Crystal; Space group; Case; Theory; Remark; Calculated smallest direct gap [eV]; lab value
ordered PbS0.5Te0.5 (11-20) surface; R-3m, rhombohedral; 8.9 Å slab; DFT-PBE; -; 1.290; -
3C-silicon carbide (110) surface; F-43m, cubic; film thickness: 4.6 Å, termination: H; DFT-PBE; -; 2.865; bulk SiC (cubic, F-43m): smallest direct gap = 6.0 eV (300 K)
vacancy-ordered double perovskite rubidium hexachlorotitanate (111) surface; -; 5.7 Å slab; DFT-PBEsol; -; 2.307; -
Sn2GeSeTe2 (11-20) surface; P3m1, trigonal; 8.7 Å slab; SCAN; -; 0.891; -
Ga2AlAsSb2 (010) surface; Imm2, orthorhombic; 8.6 Å slab; DFT-PBE; -; 0.806; -
MgGeP2; I-42d; (110) surface, 8.2 Å film; rev-vdW-DF2; -; 1.081; bulk MgGeP2 (sphalerite, F-43m): band gap = 2.0 eV
bismuth oxyselenide (Bi2O2Se); I4/mmm, tetragonal; -; PW91; -; 1.511; -
platinum(IV) sulfide (PtS2); P-3m1, trigonal; 2D slab, 1-layer-thick film; DFT-PBE; -; 1.911; -
zinc-blende ZnS; F-43m; (110) surface, 3.9 Å film; DFT-r2SCAN; -; 3.292; bulk ZnS (sphalerite, F-43m): band gap = 3.54 eV (298 K)
monoclinic ZrO2; P21/c; (010) surface, 7.9 Å film; HSE06@PBE; -; 3.583; bulk ZrO2 (monoclinic, P21/c): smallest direct gap = 5.3 eV (electron energy loss spectroscopy)
YTeCl (11-20) surface; P63mc, hexagonal; 6.4 Å slab; HSE06@PBE; -; 2.602; -
SnZnSe2; R3m, rhombohedral; 2D slab, thickness of 4 layers; DFT (LDA); doubtful: the gap is so narrow that the bands may be crossed or inverted; 0.395; -
Ge3SSeTe (010) surface; Cm, monoclinic; 4.0 Å slab; rev-vdW-DF2; -; 1.162; -
GeSi3; Pmn21; (100) surface, 7.8 Å film, hydrogen-capped; HSE06@PBE; -; 1.836; -
BiSbSeTe2; R3m; -; HSE06@PBE; doubtful: the gap is so narrow that the bands may be crossed or inverted; 0.031; -
rutile titania (100) surface; -; 9.2 Å slab; HSEsol; -; 3.983; bulk TiO2 (rutile, P42/mnm): smallest direct gap = 3.2 eV
ilmenite-type magnesium metastannate; -; -; revPBE+D3(BJ); -; 2.769; -
rock-salt yttrium mononitride (001) surface; -; 4.9 Å slab; HSE06@PBE; -; 1.781; bulk YN (Fm-3m): smallest direct gap = 1.45 eV (powder, optical absorption edge)
BaCl2; P-62m; -; PBE0@PBE; -; 6.614; -
ordered Zr0.5Ti0.5O2 (100) surface; Pmma, orthorhombic; 7.8 Å slab; DFT-HSE06; -; 4.479; bulk Zr0.5Ti0.5O2 (alloy, Pbcn): band gap = 3.65 eV (diffuse reflectance at room temperature)
alpha-lithia (110) surface; -; 8.2 Å slab; HSE06@PBE; -; 4.793; -
ordered SnS0.5Te0.5 (010) surface; Cm, monoclinic; 4.3 Å slab; HSE06@PBE; -; 1.819; -
ordered Ga0.5Al0.5Sb (11-20) surface; R3m, rhombohedral; 8.8 Å slab; DFT-r2SCAN; -; 1.246; -
ordered In0.5Sc0.5N (11-20) surface; P3m1, trigonal; 3.5 Å slab; DFT-PBEsol; -; 1.695; -
aluminum arsenide (AlAs); -; (110) thin film, approximately 8 Å thick; DFT-PBEsol; -; 1.544; -
alpha-GeSe; Pnma; sheet, 3 layers; DFT (LDA); -; 0.596; GeSe (Pnma): smallest direct gap = 1.52 eV (nanostructure, 4 layers, diffuse reflectance)
ZrNBr; Pmmn; sheet, 2 layers; PBE+D2; -; 1.833; -
InGaO3 (0001) surface; R-3, rhombohedral; 14.0 Å slab; HSE06@PBE; -; 3.487; bulk InGaO3 (β-Ga2O3 type, C2/m): band gap = 3.3 eV (approximate)
cerussite (lead carbonate); Pnma, orthorhombic; -; SCAN; -; 3.747; band gap = 4.4 eV
HgTe; F-43m; (110) surface, 9.2 Å film; DFT-PBEsol; -; 0.608; bulk HgTe (zincblende, F-43m): band gap = 0.0 eV (298 K, zero-gap, direct)
CuPt-ordered Ga0.5Al0.5As (11-20) surface; -; 4.0 Å slab; HSE06@PBE; -; 2.556; -
Mg3Zn2CdO6 (10-10) surface; P31m, trigonal; 10.0 Å slab; HSEsol; -; 3.297; -